Relaxed structures from a DFT study of Zn on Ti's site in TiO2 (I41/amd)

They can include metastable forms and reference structures, such as a clean host or a free molecule. Learned potentials proposed many of the starting structures, and made any amorphous part.

A periodic cell (O48Ti23Zn, charge +2), relaxed in DD-RSH-CAM with forces of up to 0.30 eV/Å left:
72
Lattice="0 0 9.58 -7.5551 7.5551 0 -9.4438 -1.8888 4.79" pbc="T T T"
Ti -3.752 2.826 1.255
Ti -7.528 6.252 1.3
O -9.38 6.717 1.593
O -5.692 2.766 1.673
O -11.323 6.669 3.145
O -7.621 2.717 3.191
O -3.831 2.811 3.232
O -7.536 6.592 3.182
Ti -9.464 3.207 3.504
Ti -9.444 6.777 3.55
Ti -5.623 -0.962 3.618
Ti -5.662 2.78 3.621
O -9.428 0.892 3.664
O -9.432 4.908 3.881
O -1.93 0.997 4.039
O -13.193 4.708 4.024
O -5.719 4.669 4.027
O -5.723 0.9 4.055
O -9.397 0.293 4.686
O -9.443 3.049 5.365
O -9.521 6.642 5.537
O -5.67 -0.971 5.568
O -13.252 2.822 5.582
O -5.692 2.796 5.596
Ti -5.737 0.906 6.033
Ti -2.015 0.981 5.989
Ti -13.213 4.7 5.989
Ti -5.634 4.656 6.003
Ti -9.468 4.831 6.016
O -3.793 0.941 6.444
O -15.139 4.72 6.4
O -11.336 4.74 6.429
O -7.538 0.883 6.505
O -11.388 0.963 6.52
Zn -9.462 1.562 6.459
O -7.546 4.75 6.462
O -1.805 0.951 7.935
O -13.223 4.68 7.949
O -9.44 4.684 7.943
O -5.638 0.918 8.017
O -5.665 4.672 7.988
O -9.451 0.95 8.278
Ti -7.592 0.835 8.405
Ti -11.354 0.98 8.425
Ti -3.829 0.959 8.418
Ti -7.532 4.548 8.358
Ti -15.082 4.648 8.39
Ti -11.345 4.73 8.399
O -7.494 -1.017 8.812
O -11.37 2.846 8.84
O -7.525 2.769 8.828
O -3.721 2.824 8.839
O -11.293 6.607 8.811
O -7.548 6.532 8.944
O -15.018 4.649 10.344
O -7.559 0.842 10.409
O -11.353 0.947 10.427
O -3.785 0.94 10.361
O -7.557 4.571 10.441
O -11.305 4.736 10.368
Ti -7.421 -1.056 10.736
Ti -7.543 2.637 10.836
Ti -11.337 2.836 10.786
Ti -11.293 6.616 10.762
O -9.428 -1.236 11.04
O -5.633 -0.984 11.208
O -13.22 2.804 11.241
O -9.456 2.845 11.168
O -7.583 -1.004 12.719
Ti -9.425 -1.372 12.792
O -11.309 2.834 12.768
Ti -13.22 2.807 13.201

A periodic cell (O48Ti23Zn, charge +2, net moment 2 μB), relaxed in DD-RSH-CAM with forces of up to 0.20 eV/Å left:
72
Lattice="0 0 9.58 -7.5551 7.5551 0 -9.4438 -1.8888 4.79" pbc="T T T"
Ti -3.734 2.83 1.252
Ti -7.525 6.241 1.314
O -9.379 6.713 1.595
O -5.679 2.75 1.67
O -7.607 2.781 3.186
O -3.825 2.815 3.233
O -7.535 6.592 3.189
O -11.325 6.676 3.15
Ti -9.455 3.243 3.495
Ti -9.443 6.796 3.55
Ti -5.628 -0.957 3.618
Ti -5.664 2.784 3.614
O -9.447 0.858 3.664
O -9.435 4.93 3.881
O -5.746 0.904 4.049
O -1.938 1.008 4.038
O -13.199 4.714 4.027
O -5.699 4.672 4.029
O -9.412 0.239 4.671
O -9.441 3.056 5.352
O -9.533 6.647 5.538
O -5.681 -0.964 5.569
O -13.252 2.823 5.581
O -5.694 2.799 5.595
Ti -5.756 0.916 6.036
Ti -2.035 0.99 5.985
Ti -13.213 4.705 5.985
Ti -5.632 4.655 6.004
Ti -9.472 4.836 6.015
O -3.803 0.956 6.443
O -15.139 4.713 6.4
O -11.338 4.742 6.426
O -7.544 0.911 6.523
O -11.379 0.989 6.531
Zn -9.46 1.593 6.482
O -7.546 4.761 6.463
O -1.794 0.899 7.912
O -13.224 4.685 7.947
O -9.444 4.666 7.938
O -5.637 0.915 8.022
O -5.662 4.659 7.988
O -9.453 0.958 8.297
Ti -7.598 0.836 8.42
Ti -11.362 0.994 8.435
Ti -3.832 0.958 8.418
Ti -7.526 4.528 8.359
Ti -15.079 4.645 8.396
Ti -11.348 4.733 8.402
O -7.487 -1.016 8.81
O -7.519 2.76 8.839
O -3.696 2.824 8.833
O -11.377 2.855 8.847
O -11.297 6.608 8.812
O -7.551 6.476 8.94
O -15.007 4.647 10.345
O -7.565 0.84 10.425
O -3.769 0.942 10.36
O -11.353 0.954 10.439
O -11.307 4.743 10.369
O -7.55 4.56 10.453
Ti -7.408 -1.05 10.728
Ti -11.337 2.841 10.796
Ti -11.29 6.619 10.763
Ti -7.53 2.637 10.853
O -9.426 -1.263 10.993
O -5.63 -0.972 11.211
O -13.22 2.804 11.243
O -9.455 2.848 11.173
Ti -9.431 -1.472 12.731
O -7.605 -1.046 12.702
O -11.309 2.875 12.766
Ti -13.209 2.81 13.201

A periodic cell (O48Ti23Zn, charge +3, net moment 1 μB), relaxed in DD-RSH-CAM with forces of up to 0.24 eV/Å left:
72
Lattice="0 0 9.58 -7.5551 7.5551 0 -9.4438 -1.8888 4.79" pbc="T T T"
Ti -3.88 2.857 1.206
Ti -7.525 6.314 1.29
O -9.385 6.698 1.596
O -5.722 2.814 1.665
O -11.305 6.683 3.132
O -7.612 2.797 3.197
O -7.53 6.613 3.184
O -3.863 2.877 3.255
Ti -5.584 -0.952 3.602
Ti -5.722 2.858 3.628
Ti -9.464 3.109 3.551
Ti -9.421 6.724 3.553
O -9.476 4.875 3.903
O -9.448 0.811 3.992
O -5.685 0.946 4.015
O -1.892 1.022 4.036
O -13.19 4.722 4.004
O -5.72 4.736 4.039
O -9.293 3.079 5.427
O -5.552 -0.951 5.527
O -9.47 6.684 5.536
O -13.229 2.841 5.555
O -5.637 2.844 5.562
Ti -5.403 0.958 5.909
Ti -1.85 1.011 5.918
O -9.159 -0.849 5.996
O -8.049 -0.457 6.004
Zn -9.823 1.431 6.029
Ti -13.176 4.709 5.986
Ti -5.63 4.708 6.012
Ti -9.427 4.843 6.022
O -15.084 4.672 6.429
O -11.307 4.703 6.419
O -11.543 0.911 6.493
O -7.523 4.817 6.461
O -3.706 0.98 6.554
O -6.396 0.961 7.36
O -9.453 1.014 7.93
O -1.758 1.054 8.042
O -13.195 4.743 7.956
O -5.664 4.718 7.984
O -9.42 4.792 7.952
Ti -11.469 1.021 8.379
Ti -15.06 4.692 8.388
Ti -7.528 4.659 8.359
Ti -11.324 4.755 8.389
Ti -7.787 0.961 8.534
Ti -3.486 0.985 8.497
O -7.562 -0.964 8.842
O -3.848 2.81 8.818
O -11.345 2.866 8.82
O -11.321 6.668 8.784
O -7.593 2.85 8.86
O -7.502 6.676 8.962
O -11.304 4.76 10.346
O -7.621 0.919 10.412
O -11.314 0.972 10.385
O -3.77 0.952 10.366
O -7.554 4.639 10.412
O -15.009 4.703 10.369
Ti -7.396 -1.026 10.721
Ti -7.585 2.745 10.848
Ti -11.332 2.86 10.784
Ti -11.287 6.615 10.758
O -9.416 -1.079 11.141
O -5.616 -0.937 11.175
O -13.205 2.841 11.227
O -9.466 2.903 11.187
O -7.503 -0.936 12.741
O -11.318 2.798 12.783
Ti -9.313 -1.106 12.928
Ti -13.214 2.848 13.181
